Mg5S4Te (space group R-3m)
functional: LDA (VWN)
remark: doubtful: the gap is so narrow that the bands may be crossed or inverted
computed smallest direct gap: 0.839 eV

AsGa3InP3 (space group P3m1, no. 156)
functional: r2SCAN+rVV10
volume: 22.0 Å³/atom

Al2SnZr (space group Pmm2, no. 25), +1% uniaxial deformation along [100]
functional: PET-OMat-S (machine-learned potential)
energy relative to the unstrained cell: 1.027 meV/atom
uniaxial stress, positive in tension: 1.562 GPa

B-Nb2O5, -1.5% uniaxial deformation along [100]
functional: SevenNet-0 (machine-learned potential)
volume: 12.7 Å³/atom
experimental value: unstrained Nb2O5 (C2/c): volume = 11.91 Å³/atom (diffraction)

VMoS4 (space group P-6m2)
functional: r2SCAN+rVV10
net moment: 0.16 μB/atom

SnPb3SSe2Te (space group Pmm2)
functional: DFT (PBEsol)
volume: 28.4 Å³/atom

Ba4Bi3 (space group I-43d)
functional: vdW-DF-C09
volume: 41.1 Å³/atom
experimental value: volume = 41.94 Å³/atom (diffraction)

F2I2PbSn (space group P4mm, no. 99)
functional: DFT (PBE)
hole mass (harmonic mean over directions): 1.348 m_e

Ge7Sn (space group R3m, no. 160), -1.5% isotropic strain within the (0001) plane
functional: DFT (PBEsol)
strain normal to the (0001) plane: 0.734 %

BaCdMgTeO6 (space group F-43m)
functional: PBE+D3(BJ)
computed smallest direct gap: 0.160 eV

B3Co4 (space group C2/c, no. 15)
functional: DFT (PBE)
lattice constant a: 6.296 Å
lattice constant b: 4.905 Å
lattice constant c: 7.655 Å
density: 7.670 g/cm³
mean distance to the nearest neighbour: 1.964 Å
β of the conventional cell: 100.8 °

Al2AsP (space group P3m1, no. 156), +1.2% isotropic strain within the (0001) plane
functional: PET-MAD-S 1.6 (machine-learned potential)
volume: 22.2 Å³/atom

Ba3OPb (space group Pm-3m, no. 221), at the lattice parameters of Sr3PbO
functional: optB88-vdW
Poisson's ratio (Hill average): 0.292
longitudinal speed of sound in a polycrystal: 4.283 km/s
transverse speed of sound in a polycrystal: 2.322 km/s
elastic Debye temperature: 255.6 K

Si2Ta (space group I4/mmm, no. 139)
functional: PET-OMAD-S (machine-learned potential)
volume: 14.4 Å³/atom
experimental value: Si2Ta (P6422): volume = 14.47 Å³/atom (diffraction)

CdI2-type PtSe2, at 2 gigapascals
functional: PBE+D3(BJ)
density of states within about 0.2 eV of the Fermi level: 0.247 states/eV per atom

AgAuTe (space group Cmcm, no. 63)
functional: PET-OMat-S+D3(BJ) (machine-learned potential)
remark: doubtful: it relaxed to a cell whose proportions differ from the given one's by over 8%; without LO-TO splitting
top optical phonon: 183 cm-1

hcp Ag
functional: optB88-vdW
volume: 17.6 Å³/atom
experimental value: volume = 17.81 Å³/atom (diffraction)

GeSn (space group P63/mmc, no. 194)
functional: r2SCAN meta-GGA
volume: 24.0 Å³/atom

MoSe2Te2V (space group P3m1, no. 156)
functional: PBE+D3(BJ)
energy of formation: -0.47 eV/atom

BrReSb (space group P-6m2, no. 187)
functional: rVV10
density of states within about 0.2 eV of the Fermi level: 0.979 states/eV per atom
spin polarisation near the Fermi level: 20.56 %
largest spin moment on one atom: 0.822 μB

Co4SnP8 (space group I41/a)
functional: DFT (PBE)
net moment: 0.00 μB/atom

PdN6H12O4 (space group C2/m), on the lattice of NiN6H12O4
functional: r2SCAN+rVV10
remark: doubtful: the cells may be in different spin or electronic states, so their differences needn't come from the stated change
mean distance to the nearest neighbour: 1.122 Å
mean distance from the Pd site to its 6 nearest neighbours: 2.192 Å

Ba2O6TiZr (space group P4/mmm, no. 123), +1.2% uniaxial deformation along [100]
functional: DFT-LDA
volume: 13.4 Å³/atom

Mo2VN3 (space group Pmn21)
functional: PET-OMat-S (machine-learned potential)
volume: 9.7 Å³/atom

N2SiSr (space group P-6m2, no. 187)
functional: optB88-vdW
density of states within about 0.2 eV of the Fermi level: 0.514 states/eV per atom
mean Fermi velocity: 4.753 10⁵ m/s

Cu3Au-type MnNi3, -2.25% (001) biaxial strain, out-of-plane dimension fixed
functional: MEAM (force field)
energy relative to the unstrained cell: 14.55 meV/atom
mean in-plane stress, positive in tension: -9.709 GPa

AlGaP2 (space group P-4m2, no. 115)
functional: GFN1-xTB (tight binding)
shear modulus (Hill average): 38.64 GPa
Young's modulus (Hill average): 97.81 GPa
elastic constant C11: 128.5 GPa
elastic constant C12: 28.64 GPa
elastic constant C13: 51.97 GPa
elastic constant C33: 104.0 GPa

FeNaO4Sn (space group Pmc21, no. 26)
functional: r2SCAN meta-GGA
net moment: 0.00 μB/atom

BaBiMnSb (space group I4/mmm, no. 139)
functional: DFT (PBE)
energy of formation: -0.52 eV/atom

BaS6SrZr2 (space group P-6m2, no. 187), at 8 gigapascals
functional: DFT (PBE)
change in volume: -12.95 %

Ge3Si (space group P-6m2, no. 187), -1% uniaxial deformation along [0001]
functional: r2SCAN meta-GGA
computed band gap: 0.30 eV

CoFe7 (space group C2/m, no. 12), -1.5% uniaxial deformation along [001]
functional: EAM (force field)
energy relative to the unstrained cell: 2.569 meV/atom
uniaxial stress, positive in tension: -4.845 GPa